Q: What does DFT-LDA give for WNb3S8 (P-6m2, No. 187) (remark: doubtful)?
A: The density of states N(E) averaged over approximately EF ± 0.4 eV is 0.519 states/eV per atom.

Q: What does r2SCAN meta-GGA give for Hf6ZrN7 (C2/m, No. 12) (biaxially strained by +1.6% in the (001) plane)?
A: The density of states N(E) averaged over approximately EF ± 0.4 eV is 0.311 states/eV per atom, the strain-induced change in total energy is 9.608 meV atom⁻¹ and the average in-plane normal stress (+ tensile, − compressive) is 8.388 GPa.

Q: What does DFT (PBE) give for LuCu6Al6 (Immm, No. 71) (biaxially strained by -0.8% in the (001) plane)?
A: The density of states N(E) averaged over approximately EF ± 0.4 eV is 0.281 states/eV per atom, the strain-induced change in total energy is 1.536 meV atom⁻¹ and the average in-plane normal stress (+ tensile, − compressive) is -1.956 GPa.

Q: What does DFT-LDA give for VW2MoS8 (P3m1, No. 156)?
A: The density of states N(E) averaged over approximately EF ± 0.4 eV is 0.210 states/eV per atom and the maximum spin magnetic moment on a single atom is 0.042 μ_B.

Measurements on Fe3Se4 (monoclinic Cr3S4 type, C2/m) find an ordered moment of 2.89 μB (powder, for Fe, 4.2 K, neutron diffraction).
Task: estimate the r2SCAN meta-GGA result for triiron tetraselenide (Fe3Se4) (C2/m, No. 12) (FM state).
Answer: density of states N(E) averaged over approximately EF ± 0.4 eV 0.557 states/eV per atom, spin polarisation in the vicinity of the Fermi level -16.22 % and maximum spin magnetic moment on a single atom 1.669 μ_B

Q: What does DFT (PBEsol) give for Sb10Te3 (R-3m, No. 166) (biaxially strained by +3% in the (0001) plane)?
A: The density of states N(E) averaged over approximately EF ± 0.4 eV is 0.239 states/eV per atom, the strain-induced change in total energy is 13.87 meV atom⁻¹ and the average in-plane normal stress (+ tensile, − compressive) is 2.402 GPa.

Q: What does SCAN give for HfMo2N3 (P-6m2, No. 187) (biaxially strained by +2.4% in the (0001) plane)?
A: The density of states N(E) averaged over approximately EF ± 0.4 eV is 0.423 states/eV per atom.

Q: What does DFT (PBEsol) give for Mg2CdHg3O6 (P3m1, No. 156) (remark: doubtful)?
A: The density of states N(E) averaged over approximately EF ± 0.4 eV is 0.076 states/eV per atom.

Task: estimate the DFT (PBE) result for MoReTe4 (P-3m1).
Answer: density of states N(E) averaged over approximately EF ± 0.4 eV 0.459 states/eV per atom, spin polarisation in the vicinity of the Fermi level 26.84 % and maximum spin magnetic moment on a single atom 0.685 μ_B

Q: What does DFT (PBE) give for NbSi7C8 (P3m1, No. 156)?
A: The density of states N(E) averaged over approximately EF ± 0.4 eV is 0.130 states/eV per atom.

Task: estimate the PBE+D3(BJ) result for ZrMo2ReS8 (P3m1, No. 156) (+2.4% (0001) biaxial strain, out-of-plane dimension fixed) (remark: doubtful).
Answer: density of states N(E) averaged over approximately EF ± 0.4 eV 0.274 states/eV per atom

Task: estimate the r2SCAN meta-GGA result for Nb5C6 (P63/mcm) (+3.6% shear strain between [11-20] and [0001]).
Answer: density of states N(E) averaged over approximately EF ± 0.4 eV 0.314 states/eV per atom, strain-induced change in total energy 6.336 meV atom⁻¹ and σ_shear 4.662 GPa

Task: estimate the r²SCAN+rVV10 result for La3TiAl2O9 (Cmmm, No. 65).
Answer: density of states N(E) averaged over approximately EF ± 0.4 eV 0.190 states/eV per atom and spin polarisation in the vicinity of the Fermi level 58.97 %

Q: What does GFN1-xTB (tight binding) give for TiMo2SnS8 (C2/m, No. 12) (biaxially strained by +1.6% in the (001) plane)?
A: The density of states N(E) averaged over approximately EF ± 0.4 eV is 0.701 states/eV per atom, the strain-induced change in total energy is 2.468 meV atom⁻¹ and the average in-plane normal stress (+ tensile, − compressive) is 1.097 GPa.

Q: What does rev-vdW-DF2 give for W2Sn2S5Te3 (P3m1) (+0.5% biaxial strain in the (0001) plane)?
A: The density of states N(E) averaged over approximately EF ± 0.4 eV is 0.263 states/eV per atom, the strain-induced change in total energy is 0.553 meV atom⁻¹ and the average in-plane normal stress (+ tensile, − compressive) is 0.786 GPa.

Q: What does PBE+SOC give for Nb5Sn3 (I4/mcm, No. 140)?
A: The density of states N(E) averaged over approximately EF ± 0.4 eV is 0.561 states/eV per atom.